First-principles data

Compound  Symmetry  Case  Method  Result  measured
NbSn2O6  P-3m1  -  PBE+U  density of states N(E) averaged over approximately EF ± 0.2 eV 0.332 states/eV per atom  -
AuMnSi  F-43m  -  PBE  density of states N(E) averaged over approximately EF ± 0.2 eV 0.210 states/eV per atom; average Fermi velocity 9.461 10⁵ m/s; degree of spin polarisation around EF 93.50 %; largest local magnetic moment (spin contribution) 3.857 μ_B  -
cubic niobium-tin  -  -  SCAN  density of states N(E) averaged over approximately EF ± 0.2 eV 1.374 states/eV per atom  -
rutile-type copper(II) fluoride  P42/mnm  -  PBEsol  density of states N(E) averaged over approximately EF ± 0.2 eV 0.859 states/eV per atom; largest local magnetic moment (spin contribution) 0.551 μ_B  CuF2 (P21/c): ordered moment 0.75 μB (for Cu, at 1.9 K, by neutron diffraction, on a powder)
hafnium carbide  P63/mmc  constrained to the HfN lattice  rSCAN  density of states N(E) averaged over approximately EF ± 0.2 eV 0.200 states/eV per atom  -
Mo3N2  R3m  -  r²SCAN  density of states N(E) averaged over approximately EF ± 0.2 eV 0.529 states/eV per atom  -
SnTiN2  R-3m  -  PBE  density of states N(E) averaged over approximately EF ± 0.2 eV 0.174 states/eV per atom; average Fermi velocity 2.853 10⁵ m/s  -
Pd2InSb  Pmn21  -  MS2  density of states N(E) averaged over approximately EF ± 0.2 eV 0.269 states/eV per atom  -